DFT results

| compound | symmetry | case | functional | remark | result | measured |
|---|---|---|---|---|---|---|
| fluorite calcium difluoride | - | -2.25% uniaxial strain along [111] | DFT-r2SCAN | without LO-TO splitting | maximum zone-center phonon frequency (no LO-TO splitting) 339 1/cm | unstrained CaF2 (fluorite, Fm-3m): highest zone-centre phonon 323 cm⁻¹ (single crystal, 300 K, Raman spectroscopy) |
| Ga2Ge | C2/m, monoclinic | - | DFT-PBEsol | doubtful: the cells may differ in a second way, such as a distortion that only some of them made, so their differences needn't come from the stated change | DOS near EF (about ±0.2 eV) 0.417 states/eV per atom; average band velocity magnitude at EF 11.93 10⁵ m/s; Drude plasma energy ħω_p averaged over directions 11.11 eV; directionally averaged resistivity–mean free path product 5.918 10⁻¹⁶ Ω m² | - |